DFT results

At the PBEsol+D3(BJ) level, rock-salt magnesium telluride shows a calculated energy band gap of 0.45 eV. As measured, MgTe (phase not stated) has a band gap of 3.5 eV (approximate).
According to GW (G0W0 from PBE), TiSiC₂ in P4̄m2 has a calculated energy band gap of 1.18 eV.
According to HSE06@PBE, KTaO₃ (potassium tantalate) in Pm3̄m (at 15 GPa) has a calculated energy band gap of 4.05 eV. As measured, KTaO3 (Pm-3m) at ambient pressure has a band gap of 3.5 eV (powder, diffuse reflectance).
At the GW (G0W0 from PBEsol) level, FeP₂ (iron diphosphide) in Pnnm (on the lattice of RuP2) shows a calculated energy band gap of 0.42 eV. Experiment gives unstrained FeP2 (C18, Pnnm) a band gap of 0.4 eV.